Task: estimate the DFT (r2SCAN) result for Ga$_{2}$InN$_{3}$ [Imm2].
Answer: volume 12.7 Å³/atom

Q: What does DFT (r2SCAN) give for CaIn2P2 [R-3m]?
A: The volume is 24.8 Å³/atom.
In the lab, CaIn2P2 (P63/mmc) shows a volume of 24.39 Å³/atom (90 K, diffraction).